crystal; symmetry; system; method; remark; result; observed
CsGeI2Br; Pmmm; under uniaxial strain of -1% in the [100] direction; DFT-PBEsol; -; mean electron effective mass 0.19 electron masses; -
tantalum pentoxide; Pbam; -; DFT-PBE; -; formation energy -2.8 eV per atom; Ta2O5 (phase not stated): formation enthalpy = -2090 kJ/mol (298 K)
MgCoGeO4; Pnma; -; PBE+U; -; net magnetic moment 0.0 μB per atom; -
TiAlI6; R3; with the lattice vectors of TiCrI6; rVV10; -; net magnetic moment 0.1 μB per atom; -
rocksalt scandium nitride; Fm-3m; -; TPSS; -; volume 11 Å³ per atom; volume = 10.94 Å³/atom (diffraction)
MnTi2O4; I-4m2; on the lattice of MnCr2O4; DFT-PBE; -; "density of states within about 0.4 eV of the Fermi level 0.454 states/eV per atom; spin polarisation near the Fermi level 7.01 %; largest spin moment on one atom 4.122 μB"; -
tetragonal LiH2N; -; 6 GPa; GLLB-SC; -; computed band gap 7.1 eV; -
lithium metathiogermanate; Cc; +3.38% [001]/[010] shear strain; DFT-PBE; -; computed smallest direct gap 2.350 eV; -
ScInO3; R3c; 6 GPa; DFT-PBEsol; -; change in volume -3.201 %; -
YHf2Nb; Pmm2; -; PET-OMat-S (machine-learned potential); -; formation energy 0.2 eV per atom; -
TaPtSe4; P2/m; -; PBE+D3(BJ); -; volume 22 Å³ per atom; -
PbZnTe2; P63mc; -; rVV10; -; "hole mass (harmonic mean over directions) 0.863 m_e; shear modulus (Hill average) 11.66 GPa; Young's modulus (Hill average) 31.14 GPa; elastic constant C11 50.96 GPa; elastic constant C12 25.61 GPa"; -
InGaAl2Sb4; P-42m; -; DFT-PBEsol; without LO-TO splitting; highest zone-center phonon frequency 311 cm⁻¹; -
zinc germanium nitride; Ima2; 10 GPa; DFT (r2SCAN); -; volume 12 Å³ per atom; ZnGeN2 (Pna21) at ambient pressure: volume = 11.40 Å³/atom (diffraction)
cubic yttrium oxide; Ia-3; -; r2SCAN+rVV10; doubtful: it includes the strain energy of another functional's geometry; formation energy -4.0 eV per atom; formation enthalpy = -1905.3 kJ/mol (298 K)
ordered ReSe1.25S0.75; Cm; -; PET-OMat-S (machine-learned potential); doubtful: it includes the strain energy of another functional's geometry; formation energy -0.2 eV per atom; -